crystal; space group; theory; mean atomic volume [Å³ per atom]; observed
PbGeS3; P2_1/c; DFT (PBE); 27.4; -
VNiGe (vanadium nickel germanide); Pnma; DFT (PBE); 13.1; -
K3Cu3NiF12 (potassium copper nickel fluoride); R-3m; DFT (r2SCAN); 12.9; -
LaYS2 (lanthanum yttrium sulfide); R-3m; DFT (PBE); 23.2; -
RhPdZn2; Fm-3m; DFT (r2SCAN); 13.5; -
half-Heusler MnPtBi; -; DFT (r2SCAN); 21.7; -
Be(OH)2; P2_12_12_1; r2SCAN+rVV10; 7.2; volume = 7.39 Å³/atom (245 K, diffraction)
Li-W-Ir compound LiWIr2; Fm-3m; DFT (r2SCAN); 13.9; -